Benchmark for 1T-CrTe2

### Lattice constant c
| source | value | notes |
|---|---|---|
| vdW-DF3-opt2 | 6.046 Å | calculated |
| r2SCAN+D4 | 6.127 Å | calculated |
| r2SCAN0 | 6.123 Å | calculated |
| PBE0 | 6.09 Å | calculated |
| LAK | 6.278 Å | calculated |
| DFT-PBEsol | 5.986 Å | calculated |
| revTPSS | 6.145 Å | calculated |
| BEEF-vdW | 6.306 Å | calculated |
| DFT-PBE | 6.21 Å | calculated |
| HSEsol | 5.905 Å | calculated |
| DFT-r2SCAN | 6.237 Å | calculated |
| DFT (LDA) | 5.901 Å | calculated |
| r2SCANh | 6.144 Å | calculated |
| MS2 | 6.042 Å | calculated |
| measured | 6.103 Å | powder X-ray diffraction |
| measured | 6.026 Å | 1.6 K, neutron powder diffraction |

### Lattice constant a
| source | value | notes |
|---|---|---|
| revTPSS | 3.766 Å | calculated |
| PBE0 | 3.876 Å | calculated |
| BEEF-vdW | 3.873 Å | calculated |
| r2SCAN+rVV10 | 3.834 Å | calculated |
| DFT-PBE | 3.83 Å | calculated |
| DFT-PBEsol | 3.75 Å | calculated |
| vdW-DF3-opt2 | 3.795 Å | calculated |
| r2SCAN+D4 | 3.84 Å | calculated |
| DFT (LDA) | 3.704 Å | calculated |
| optB86b-vdW | 3.8 Å | calculated |
| DFT-r2SCAN | 3.855 Å | calculated |
| optB88-vdW | 3.839 Å | calculated |
| AM05 | 3.744 Å | calculated |
| r2SCANh | 3.893 Å | calculated |
| measured | 3.782 Å | single crystal, 120 K, single-crystal X-ray diffraction |
| measured | 3.796 Å | 1.6 K, neutron powder diffraction |
| measured | 3.788 Å | powder X-ray diffraction |
| measured | 3.79 Å | 1T, quoted from earlier experiment |

### Net moment
| source | value | notes |
|---|---|---|
| revTPSS | 0.827 μB/atom | calculated |
| RPBE | 0.813 μB/atom | calculated |
| rVV10 | 0.816 μB/atom | calculated |
| r2SCAN+U+rVV10 | 0 μB/atom | calculated |
| SCAN+rVV10 | 0.832 μB/atom | calculated |
| DFT-r2SCAN | 0.857 μB/atom | calculated |
| DFT (LDA) | 0.788 μB/atom | calculated |
| TPSS | 0.837 μB/atom | calculated |
| PW91 | 0.818 μB/atom | calculated |
| DFT-HSE06 | 0.888 μB/atom | calculated |
| vdW-DF-C09 | 0.807 μB/atom | calculated |
| DFT-PBEsol | 0.807 μB/atom | calculated |
| DFT-PBE | 0.823 μB/atom | calculated |
| vdW-DF | 0.818 μB/atom | calculated |
| measured | 0.7 μB | saturation moment per atom, magnetisation |
| measured | 0.5667 μB | saturation moment per atom |